Computed values

strained cells' levels (r2SCAN, without spin-orbit coupling) predicts that BaHgGeSe4 (space group Ama2, No. 40) has a hole deformation potential Ξh of 1.3 eV.

r2SCAN+rVV10 gives TaNbSiTe4 (space group P2_1/c, No. 14) a vdW-corrected r2SCAN phonon thermal conductivity κph in the direction of best heat conduction at 300 K of 18.4 W/m-K.

G0W0 from r2SCAN gives InRhS3 (space group R3c) an onset of fast impact ionization (II) by conduction electrons in one-shot GW of 4.9 eV, a calculated Eg (G0W0, as used in the ionization rates) of 0.84 eV, a G0W0 onset energy for rapid impact ionization by hot holes of 2.3 eV and a hot-electron lifetime 15 eV above the conduction band edge (G0W0) of 0.61 fs.

Experimentally, InCl (P213) has a volume of 29.56 Å³/atom (diffraction). DFT-r2SCAN gives indium monochloride (space group Fm-3m, No. 225) a cell volume per atom of 32.5 Å^3/atom.

DFT-r2SCAN predicts that Fe7Ge3S13 (space group Cc) has an E_form of -0.36 eV per atom.

r2SCANh gives LiMg6InO8 (space group Fm-3m, No. 225) a net magnetization of 0.00 μ_B/atom.

DFT-r2SCAN predicts that LuNi2Cd (space group Fm-3m, No. 225) has a cell volume per atom of 16.0 Å^3/atom.

DFT-r2SCAN gives Au2SnSb (space group Pmn21) a cell volume per atom of 23.9 Å^3/atom.

r2SCAN+rVV10 gives K5SnP3 (space group P2_1/c, No. 14) a calculated band gap of 1.42 eV.

DFT-HSE06 predicts that Pt2InSbSe2 (space group P21) has a calculated band gap of 0.00 eV.

r2SCAN+rVV10 gives the (131) surface of Li2Sr3Ge3 (space group Cmcm) a vacuum work function of 3.10 eV.

DFT-HSE06 gives TlCuCd2Sb2Se4S2 (space group I-42m, No. 121) (temperature: 300) a lattice thermal conductivity along the most conductive direction at 300 K from the Boltzmann transport equation with HSE06 of 0.31 W/m-K, a κL,avg (300 K, isotopically pure, BTE, HSE06) of 0.28 W/m-K, a HSE06-BTE ratio of four-phonon to total scattering for heat-conducting modes at T = 300 K of 27.9 %, a mean free path above which phonons carry half of the heat at 300 K (Boltzmann transport, HSE06) of 1.7 nm, a BTE-calculated a-axis lattice thermal conductivity κL at T = 300 K at the HSE06 level of 0.27 W/m-K and a lattice contribution to the thermal conductivity along b at 300 K (Boltzmann transport, HSE06 hybrid functional) of 0.27 W/m-K.

DFT-HSE06 gives Na12Li4Al4GeTe12 (space group I23) a net magnetization of 0.00 μ_B/atom.

DFT-HSE06 gives lanthanum strontium aluminate (space group P2_1/c, No. 14) an E_form of -3.24 eV per atom.

linear response in r2SCAN predicts that PS2 (space group P-3m1) (spin-orbit: if heavy) has an electron-phonon coupling parameter λel-ph of 0.93.

DFT-r2SCAN gives ZnMn4FeN6 (space group C2/m, No. 12) an E_form of -0.35 eV per atom.

DFT-r2SCAN gives Cu3Mg4Hg4Ga3Te14 (space group C222, No. 21) a net magnetization of 0.00 μ_B/atom.

DFT-r2SCAN gives the (11-23) surface plane of BaNi9P5 (space group P6_3/mmc, No. 194) (spin polarization neglected) a surface formation energy of 1.50 J/m2.

DFT-r2SCAN predicts that the (20-21) surface plane of Mn3N (space group P6_322, No. 182) has a surface formation energy of 1.63 J/m2.

DFT-r2SCAN predicts that Nb2WO3 (space group P4/mmm, No. 123) has a bulk elastic modulus of 278 GPa.

DFT (LDA) gives YCuZn12 (space group Fm-3c) a net magnetization of 0.00 μ_B/atom.

r2SCAN+rVV10 predicts that the (110) surface plane of ZnIn2SnAs4 (space group I-42m, No. 121) has a surface formation energy of 0.74 J/m2.

Measurements on HfSiO4 (I41/amd) find a thermal conductivity of 13.3 W/(m K) (polycrystal, 97.6% dense, 303 K, laser flash and hot disk). DFT-r2SCAN predicts that hafnon (hafnium(IV) silicate) (temperature: 300) has a r2SCAN BTE lattice thermal conductivity along c at 300 K of 22.25 W/m-K and a ratio of lattice thermal conductivity to coefficient of linear thermal expansion at 300 K (r2SCAN) of 7.24 MW/m.

DFT-r2SCAN predicts that BaGeAs2 (space group I-42d, No. 122) (carriers: holes, per-atom: 0.05) has a r2SCAN superconducting transition temperature at a doping of 0.05 holes per atom of 0.0 K, an anisotropic Tc at a doping of 0.05 holes per atom (r2SCAN) of 0.0 K, an electron-phonon coupling strength calculated with r2SCAN at a hole concentration of 0.05 per atom of 0.18 and a logarithmic average phonon frequency ω_log at 0.05 holes per atom in r2SCAN of 11.2 meV.